| formula | space group | system | method | theoretical band gap [eV] | experimental value |
|---|---|---|---|---|---|
| La2AgCu | #31 | - | r2SCAN+SOC | 0.00 | - |
| (10-10)-oriented In2Sn7 surface | #162 | 19.7 Å thick layer | HSE06 hybrid DFT | 0.00 | - |
| ZnCdHg8S4Se6 | #21 | - | MN15 | 1.24 | - |
| (010)-oriented Rb2HOBr surface | #11 | 4.4 Å thick layer | HISS | 5.22 | - |
| (001)-oriented AgAl surface | #11 | 13.3 Å thick layer | HSE06 hybrid DFT | 0.00 | - |
| YAu3 | #59 | - | AM05 | 0.00 | - |
| (100)-oriented Sr2As surface | #139 | 9.5 Å thick layer | HSEsol | 0.00 | - |
| A15 Nb3In | - | - | WC | 0.00 | band gap 0 eV (a metal, no gap) |